{"compound": "Fe", "space_group": "Im-3m", "system": "(111) surface, 12.7 Å film", "observed": "work function 4.3 eV (single crystal, (111) face)", "method": "DFT (PBEsol)", "work function [eV]": 3.9}
{"compound": "rhombohedral BiAlO3", "system": "(11-20) surface plane, 10.7 Å thick film", "method": "HSE06@PBE", "ionization energy [eV]": 6.8}
{"compound": "YSc4N5", "space_group": "No. 12", "system": "point defect Ti_Sc (site 2 of 2), 1 of 12 replaced", "method": "r2SCAN meta-GGA", "lattice constant a [Å]": 10.71, "lattice constant b [Å]": 3.230, "lattice constant c [Å]": 7.935, "mean distance from the doped site to its 6 nearest neighbours [Å]": 2.189, "change in volume per atom [%]": -1.493}
{"compound": "hcp Zr", "system": "(0001) surface plane, 15.5 Å thick film", "method": "DFT (PBEsol)", "density of states within about 0.2 eV of the Fermi level [states/eV per atom]": 1.338}
{"compound": "rutile GeO2", "system": "(100) surface plane, 11.1 Å thick film", "method": "RPBE", "remark": "doubtful: it includes the strain energy of another functional's geometry", "surface energy [J/m2]": 0.5}
{"compound": "MgNiCr2O8", "space_group": "No. 12", "method": "DFT (PBEsol)", "mean electron effective mass [m_e]": 2.36}
{"compound": "NbW4", "space_group": "No. 139", "system": "(110) surface plane, 6.7 Å thick film", "method": "r2SCAN meta-GGA", "density of states within about 0.2 eV of the Fermi level [states/eV per atom]": 0.916}
{"compound": "MnP-type PtGe", "space_group": "Pnma", "system": "(100) surface, 11.6 Å film", "method": "DFT (PBE)", "density of states within about 0.2 eV of the Fermi level [states/eV per atom]": 0.349}
{"compound": "MnNiP", "space_group": "Pnma", "system": "(010) surface, 3.4 Å film", "method": "DFT (PBE)", "work function [eV]": 4.3}
{"compound": "GaAlN2", "space_group": "No. 156", "system": "(11-20) surface plane, 7.9 Å thick film", "method": "DFT (PBEsol)", "ionization energy [eV]": 5.7}
{"compound": "SiS2", "space_group": "No. 14", "system": "nanosheet, N = 2 layers", "method": "HSE06@PBE", "ionization energy [eV]": 7.2}
{"compound": "Al4As3P", "space_group": "No. 215", "system": "point defect Zn_Al, 1 of 16 replaced", "method": "DFT-LDA", "remark": "doubtful: it includes the strain energy of another functional's geometry", "substitution energy [eV]": 1.4}
{"compound": "2H-WTe2", "space_group": "No. 194", "system": "nanosheet, N = 3 layers", "method": "HSE06@PBE", "calculated smallest direct gap [eV]": 1.439}
{"compound": "CdZnTe2", "space_group": "No. 156", "system": "point defect Zn_Te× (next to 1 Cd and 3 Zn), 36 atoms/cell", "method": "DFT (PBE)", "calculated widest gap near the Fermi level [eV]": 0.540, "calculated gap between filled and empty levels [eV]": 0.000}
{"compound": "ZrTiO4", "space_group": "No. 13", "system": "(001) surface plane, 7.6 Å thick film", "method": "DFT (PBEsol)", "electron affinity [eV]": 3.7}
{"compound": "HfTe2", "space_group": "No. 164", "system": "nanosheet, N = 2 layers", "method": "optB88-vdW", "density of states within about 0.2 eV of the Fermi level [states/eV per atom]": 0.266}
{"compound": "SiCO4", "space_group": "No. 1", "method": "MACE-MPA-0 (machine-learned potential)", "shear modulus (Hill average) [GPa]": 36.27, "Young's modulus (Hill average) [GPa]": 90.87}
{"compound": "Ca2SnGe", "space_group": "No. 38", "system": "(010) surface plane, 4.6 Å thick film", "method": "r2SCAN meta-GGA", "electron affinity [eV]": 2.7}
{"compound": "RuCuAl4", "space_group": "P4/mmm", "method": "DFT (PBE)", "density of states within about 0.4 eV of the Fermi level [states/eV per atom]": 0.382, "shear modulus (Hill average) [GPa]": 52.52, "Young's modulus (Hill average) [GPa]": 135.4, "elastic constant C11 [GPa]": 193.2, "elastic constant C12 [GPa]": 36.79, "elastic constant C13 [GPa]": 62.42}
{"compound": "Ga2AsSb", "space_group": "No. 160", "method": "r2SCAN meta-GGA", "lattice constant a [Å]": 4.178, "lattice constant c [Å]": 40.93}
{"compound": "HfC", "space_group": "No. 139", "system": "(001) biaxial strain, ε_∥ = +1%", "method": "DFT (PBEsol)", "density of states within about 0.4 eV of the Fermi level [states/eV per atom]": 0.150}
{"compound": "Bi2O2Te", "space_group": "I4/mmm", "observed": "a = 3.98, c = 12.7 Å (tetragonal layered)", "method": "DFT (PBEsol)", "lattice constant a [Å]": 3.968, "lattice constant c [Å]": 12.62}
{"compound": "AgHF2", "space_group": "R-3m", "system": "(11-20) surface, 3.7 Å film", "method": "DFT (PBEsol)", "calculated band gap [eV]": 2.5}
{"compound": "zinc-blende SiGe", "system": "(110) surface plane, H-passivated thin film, t = 9.8 Å", "method": "DFT (PBE)", "electron affinity [eV]": 3.4}
{"compound": "Si2CO6", "space_group": "No. 21", "method": "DFT (PBEsol)", "remark": "doubtful: the cell and its end members may not have kept one structure", "energy of mixing from SiO2 and CO2 in the P6222 structure [meV/atom]": -9.676}
{"compound": "GeSiO4", "space_group": "No. 7", "system": "(010) surface plane, 21.2 Å thick film", "method": "PBE0@PBE", "calculated band gap [eV]": 5.6}
{"compound": "GaAl3P3As", "space_group": "No. 8", "system": "point defect Va_P× (next to 2 Al and 2 Ga), (001) biaxial strain ε = -1% (indexed on the ordered crystal's axes), 32 atoms per cell, elemental reference states", "method": "PW91", "remark": "doubtful: it includes the strain energy of another functional's geometry", "formation energy [eV]": 3.4}
{"compound": "Hf2SnSiO8", "space_group": "No. 119", "system": "point defect Ga_Si, 1 of 4 replaced", "method": "DFT (PBEsol)", "remark": "doubtful: it includes the strain energy of another functional's geometry", "substitution energy [eV]": 5.5}
{"compound": "Ge5SiN8", "space_group": "No. 82", "system": "point defect Va_N× (next to 2 Ge and 1 Si), 28 atoms/cell", "method": "DFT (PBE)", "remark": "doubtful: the moment doesn't fit the electron count, so bands are partly filled on this k-mesh", "net spin moment of the cell [μB]": 0.560, "largest spin moment on one atom [μB]": 0.075}
{"compound": "LiZn", "space_group": "No. 221", "method": "DFT (PBE)", "remark": "doubtful: it includes the strain energy of another functional's geometry", "formation energy [eV/atom]": -0.1}
{"compound": "HfSiO4", "space_group": "C2", "observed": "HfSiO4 (hafnon (zircon structure), I41/amd): formation enthalpy -2050.6 kJ/mol (298 K, drop solution calorimetry)", "method": "DFT (PBE)", "formation energy [eV/atom]": -3.0}
{"compound": "WVGe4", "space_group": "No. 22", "method": "DFT (PBE)", "density of states within about 0.4 eV of the Fermi level [states/eV per atom]": 0.489, "spin polarisation near the Fermi level [%]": -2.17, "largest spin moment on one atom [μB]": 0.550}